Calculated properties

When BaTi4O9 (Pmmn) is measured, the static permittivity is 38 (polycrystal, microwave measurement at 6-7 GHz). According to r²SCAN, BT4 (#59) has a mean electronic permittivity of 5.20, a mean static permittivity of 41.1, a mean polar phonon of 75 meV and a mean phonon of 46 meV.